## Hf₂TiSiC₄ (P3m1), pressure: 8 GPa
hybrid DFT (HSE06) results
computed direct band gap: 1.773 eV

## CaAg2Se2 (I4/mmm), on the lattice of SrAg2Se2
HSE12s results
computed direct band gap: 0.988 eV
median of the energy distribution of optical transitions: 4.105 eV

## In₂Al₅Sb₄As₃ (R3m), pressure: 1 GPa
LC-ωPBE+SOC results
computed direct band gap: 5.404 eV

## MgTeO4 (I-4)
hybrid DFT (HSE06) results
computed direct band gap: 5.068 eV

## Rb2AcBiS4 (P2/m), at 4 GPa
hybrid DFT (HSE06) results
computed direct band gap: 2.933 eV

## TiO₂ (I4̄), in the GeO₂ lattice
DFT (r2SCAN) results
computed direct band gap: 4.547 eV
lab value: unstrained TiO2 (anatase, I41/amd): smallest direct gap 3.5 eV

## Zr₃S₂Se₄ (R3), uniaxially strained by +2% along [0001], zero transverse strain
vdW-DF-C09 results
computed direct band gap: 1.089 eV

## InPO₄ (Cmmm), [010]–[100] shear strain: +5.4%
DFT (r2SCAN) results
computed direct band gap: 1.928 eV

## Pb2F2ClBr (P4mm)
M11 results
computed direct band gap: 9.023 eV

## Na2BaSnBr6 (R3)
HLE17 results
computed direct band gap: 4.270 eV

## orthorhombic YInO₃, (001) biaxial strain, ε_∥ = +3%, ε_⊥ = 0
DSH+SOC results
computed direct band gap: 4.906 eV

## stannite Cu₂ZnGeSe₄ (I4̄2m), -2.4% [100] uniaxial strain
hybrid DFT (HSE06) results
computed direct band gap: 0.855 eV
energy difference ΔE with respect to the unstrained lattice: 1.979 meV/atom
uniaxial tensile stress (negative in compression): -1.163 GPa
lab value: unstrained Cu2ZnGeSe4 (I-4): band gap 1.38 eV (powder, diffuse reflectance)

## Rb₃SbSe₄ (I4̄3m)
evGW0@PBEsol results
computed direct band gap: 3.578 eV

## Al₄N₃P (Cm), [010]–[100] shear strain: +1.5%
hybrid DFT (HSE06) results
computed direct band gap: 1.298 eV
energy difference ΔE with respect to the unstrained lattice: 0.805 meV/atom
shearing stress (τ): 1.370 GPa

## KNa2ZnH5 (Immm)
WC results
computed direct band gap: 1.791 eV

## InGa₃PSb₃ (Pmm2)
GW (G₀W₀@HSE06) results
computed direct band gap: 0.718 eV

## SO₃ (P2₁/c), biaxially strained by +3% in the (010) plane
PBE0-1/3 results
computed direct band gap: 9.328 eV

## BeAg₂GeTe₃Se (P1), biaxially strained by +1.5% in the (001) plane
hybrid DFT (HSE06) results
computed direct band gap: 1.321 eV
energy difference ΔE with respect to the unstrained lattice: 1.970 meV/atom
mean in-plane stress (negative in compression): 0.768 GPa

## CaAl₂Ge₂O₈ (P3̄)
DFT (r2SCAN) results
computed direct band gap: 4.602 eV

## Sr₄AsBiO (I4mm)
PBEsol+D3 results
computed direct band gap: 1.139 eV

## Cd3SSe2 (P31m)
GLLB-SC results
computed direct band gap: 1.668 eV

## AgNCO (P2₁/m)
HSE06+D3 results
computed direct band gap: 4.651 eV

## Mg2LaHgP3 (P63/mmc), -1.2% uniaxial strain along [11-20]
hybrid DFT (HSE06) results
computed direct band gap: 0.577 eV
energy difference ΔE with respect to the unstrained lattice: 1.649 meV/atom
uniaxial tensile stress (negative in compression): -1.903 GPa

## Ge2N2O (Cmc21)
GAM results
computed direct band gap: 2.824 eV

## MgCN2 (Pnma), at 6 GPa
DD-RSH-CAM results
computed direct band gap: 7.223 eV

## Cd₂Zn₃Se₃TeS (Cm), in the Mg₂Zn₃Se₃TeS lattice
hybrid DFT (HSE06) results
computed direct band gap: 1.536 eV

## MgHfN2 (I41/amd), +1.2% uniaxial strain along [100]
optB88-vdW results
computed direct band gap: 0.845 eV

## Cu₂ZnSiO₄ (C2/m)
PBE0 results
computed direct band gap: 3.815 eV
G_Hill: 61.83 GPa
E_VRH: 164.8 GPa
Voigt-Reuss-Hill Poisson ratio ν_VRH: 0.333
isotropic aggregate V_P: 6.598 km/s
transverse elastic wave velocity in the polycrystal: 3.302 km/s

## low cristobalite (SiO₂), +3% [001] uniaxial strain
TPSS results
computed direct band gap: 5.997 eV
lab value: unstrained SiO2 (P42/mnm): optical gap 8.75 eV (single crystal, 290 K, optical absorption threshold)

## Ba2SrO3 (Immm), +3% uniaxial strain along [010]
DFT (LDA) results
computed direct band gap: 2.296 eV

## zinc-blende BeS (F-43m), +2% biaxial strain in the (110) plane
BLYP results
computed direct band gap: 5.379 eV

## Ca2SCl2 (P-3m1)
rVV10 results
computed direct band gap: 4.041 eV